Calculated properties

HSE06 hybrid DFT gives Cs3InF4 (R3m) a calculated smallest direct gap of 4.533 eV and a hole eff. mass (directional harmonic avg.) of 3.161 m₀.

HLE16 predicts that Al2 Lu1 O6 Y1 (P-3m1, #164) has a calculated smallest direct gap of 5.470 eV.

HSE06 hybrid DFT gives Ca1 S4 Sr1 (P4/nbm, #125) a calculated smallest direct gap of 2.439 eV and a median optical transition energy of 7.581 eV.

HSEsol predicts that KOsAlH6 (P312) has a calculated smallest direct gap of 3.551 eV.

vdW-DF-C09 gives H6 Pd1 Rb2 (Fm-3m, #225) (-1% biaxial strain in the (001) plane) a calculated smallest direct gap of 3.721 eV.

DSH predicts that C2H12Ga2N2 (P21/c, #14) (at 4 GPa) has a calculated smallest direct gap of 7.227 eV.

CAM-B3LYP gives Bi1 Ca1 O6 P1 (P312, #149) a calculated smallest direct gap of 6.216 eV.

rev-vdW-DF2 predicts that Tl3AsSe3 (thallium arsenic selenide) (R3m, #160) (+2.25% uniaxial strain along [1-100]) has a calculated smallest direct gap of 0.621 eV. Experimentally, unstrained Tl3AsSe3 (R3m) has a band gap of 1.3 eV.

LC-ωPBE predicts that AgC4N3 (silver(I) tricyanomethanide) (Ima2, #46) (+0.8% biaxial strain in the (010) plane) has a calculated smallest direct gap of 10.13 eV.

r2SCANh gives C5H13O3P (P21/c, #14) (at 2 GPa) a calculated smallest direct gap of 6.930 eV.

AM05 predicts that AgLi2InF6 (R3) (on the lattice of NaLi2InF6) has a calculated smallest direct gap of 1.979 eV.

r2SCAN+D3(BJ) gives C18H22N2O4 (P-1) (remark: doubtful: the cell isn't fully relaxed) a calculated smallest direct gap of 4.155 eV.

r2SCAN+rVV10 predicts that Sr2SnO4 (P21/c) (-0.8% uniaxial strain along [010]) has a calculated smallest direct gap of 3.004 eV. Experiment gives unstrained Sr2SnO4 (Cmce) an optical gap of 4.6 eV (roughly, at an unstated temperature, by optical absorption).

HSE06 hybrid DFT predicts that K1 Li4 Rb3 Te4 (I4mm, #107) (-1% biaxial strain in the (001) plane) has a calculated smallest direct gap of 3.142 eV, a strain-induced change in total energy of 0.723 meV per atom and an average in-plane stress (tensile positive) of -0.367 GPa.

DFT (PBEsol) predicts that Ca1 Sc2 Te4 (I422, #97) (on the lattice of CaAl2Te4) has a calculated smallest direct gap of 0.375 eV.

BEEF-vdW gives Al2 As7 B3 Ga2 (R3m, #160) (at 10 GPa) a calculated smallest direct gap of 0.306 eV.

DFT-LDA gives Pb2CdBr6 (P-31m) a calculated smallest direct gap of 2.543 eV.

DFT (PBEsol) gives Li2O (dilithium oxide) (Pnma, #62) (at 4 GPa) a calculated smallest direct gap of 6.117 eV.

r2SCAN meta-GGA gives Li5PS4Cl2 (Amm2) a calculated smallest direct gap of 3.104 eV.

r2SCAN meta-GGA predicts that Cs3 Se4 Ta1 (I-42m, #121) (at 1.5 GPa) has a calculated smallest direct gap of 2.502 eV.

r2SCAN+D3(BJ) gives C2H6Hg2O6Te2 (C2/c, #15) (at 6 GPa) a calculated smallest direct gap of 2.131 eV.

HSE06+D3 gives HfSe3 (Cmcm) (-1% biaxial strain in the (010) plane) a calculated smallest direct gap of 1.187 eV, a strain-induced change in total energy of 2.193 meV per atom and an average in-plane stress (tensile positive) of -1.420 GPa.

HSE06 hybrid DFT predicts that gallium(III) antimonide-I (-2.4% biaxial strain in the (001) plane) has a calculated smallest direct gap of 0.739 eV. Measurements on unstrained GaSb (sphalerite, F-43m) find a band gap of 0.72 eV.

PBE0 predicts that M'-type lutetium orthotantalate has a calculated smallest direct gap of 6.779 eV and a median optical transition energy of 11.50 eV.

GLLB-SC predicts that O3-NaCoO2 (R-3m) (-0.5% uniaxial strain along [1-100]) has a calculated smallest direct gap of 2.568 eV.

HSE06 hybrid DFT predicts that Mg1 Pb1 Se2 (Pmmn, #59) (+4.5% shear strain between [010] and [100]) has a calculated smallest direct gap of 1.917 eV.

r2SCAN meta-GGA predicts that Ag1 Hf1 S4 Sc1 (Imma, #74) (-3% uniaxial strain along [010], other dimensions held) has a calculated smallest direct gap of 0.975 eV.

HSE06 hybrid DFT predicts that Al1 Ga1 Na2 S1 Se3 (P1, #1) (on the lattice of Cu2AlGaSSe3) has a calculated smallest direct gap of 3.577 eV.

HSE06 hybrid DFT predicts that Al3 Lu2 P3 S3 (Pmm2, #25) has a calculated smallest direct gap of 2.617 eV.

GW (G₀W₀@r2SCAN) predicts that Al1 As7 In6 (R3m, #160) has a calculated smallest direct gap of 0.598 eV.

SCAN0 gives BaLaCuS2Se (Cmcm) a calculated smallest direct gap of 3.238 eV.

HSE06 hybrid DFT gives Al1 O3 Si1 (P-31m, #162) (+1% biaxial strain in the (0001) plane) a calculated smallest direct gap of 6.980 eV, a hole eff. mass (directional harmonic avg.) of 0.791 m₀, a strain-induced change in total energy of 2.732 meV per atom and an average in-plane stress (tensile positive) of 4.287 GPa.